Cd2Sb2Te5 in P-3m1, +2.25% uniaxial strain along [11-20], other dimensions held | DFT (LDA) | E(ε) − E(0): 3.681 meV atom⁻¹ | applied uniaxial stress (σ > 0 for tension): 1.835 GPa
TaNbCo4 in P-6m2, hexagonal, +2.4% biaxial strain in the (0001) plane | SevenNet-0 (machine-learned potential) | E(ε) − E(0): 12.74 meV atom⁻¹ | mean in-plane stress σ∥ (positive = tensile): 6.434 GPa
InB3N3P in Pmm2, orthorhombic | vdW-DF-cx (remark: doubtful: the gap is so narrow that the bands may be inverted) | directional harmonic mean hole mass ⟨1/mh*⟩⁻¹: 0.630 m_0
yellow-phase cesium tin iodide | DFT-PBEsol | theoretical density: 4.906 g cm⁻³ | mean NN distance: 3.244 Å | unit cell dimension a: 10.39 Å | cell length b: 4.690 Å | c lattice constant: 17.57 Å | average nearest-neighbor distance at the 6-coordinate Sn site: 3.180 Å [measured: a = 10.35, b = 4.763, c = 17.684 Å (300 K, X-ray diffraction, on the paper's own axes)]
Ga2AlPAs2 in I-4m2 | GFN1-xTB (tight binding) | bulk modulus B: 62 GPa
PtMg2 in Fm-3m, cubic | MACE-MPA-0 (machine-learned potential) | G_VRH: 23.13 GPa | VRH Young's modulus: 62.00 GPa | elastic stiffness c11: 104.9 GPa | elastic stiffness c12: 44.63 GPa | elastic stiffness c44: 19.35 GPa
AgInBr2 in P-3m1, trigonal, +3% biaxial strain in the (0001) plane | MACE-MPA-0 (machine-learned potential) | cell volume per atom: 31.4 A^3/atom
copper gallium sulfide in P4/mmm, tetragonal | DFT-PBEsol | frequency of the lowest Γ-point optical mode (negative values denote imaginary frequencies): 66.70 cm⁻¹
Sn3C2Ge in Cm, monoclinic | PET-OMat-S (machine-learned potential) | frequency of the lowest Γ-point optical mode (negative values denote imaginary frequencies): 40.46 cm⁻¹
HfZr3O8 in R-3m, rhombohedral, at 2.5 GPa | DFT-PBE | unit cell dimension a: 3.601 Å | c lattice constant: 35.29 Å | theoretical density: 7.293 g cm⁻³ | mean NN distance: 2.202 Å | distance from zirconium to the closest atom in its first coordination shell: 2.206 Å | longest Zr–neighbour distance in the first coordination sphere: 2.211 Å
NaCrVO4 in Pnma | DFT (r2SCAN) | maximum site-projected spin moment: 2.880 Bohr magnetons
LuYZrTa in Pmm2, orthorhombic, -1.5% biaxial strain in the (001) plane | DFT-PBEsol | near-Fermi-level density of states (DOS, window half-width ≈ 0.2 eV): 1.044 states/eV per atom | mean Fermi velocity ⟨vF⟩: 2.515 10⁵ m/s | E(ε) − E(0): 5.542 meV atom⁻¹ | mean in-plane stress σ∥ (positive = tensile): -2.182 GPa
arsenopyrite iron arsenic sulfide, -3% biaxial strain in the (100) plane | PET-OMat-S (machine-learned potential) | cell volume per atom: 13.8 A^3/atom [measured: unstrained FeAsS (P21/c): volume = 14.62 Å³/atom (diffraction)]
NaYbSe2 in R-3m, rhombohedral, -3% uniaxial strain along [1-100], other dimensions held | DFT-PBE (remark: 4f levels left out) | applied uniaxial stress (σ > 0 for tension): -2.939 GPa
MgGe3O7 in C2, monoclinic | HSE06@PBE | calculated lowest direct bandgap: 4.859 eV
HfTiZr2O8 in P-1, triclinic, -3% biaxial strain in the (001) plane | DFT-PBEsol | cell volume per atom: 11.6 A^3/atom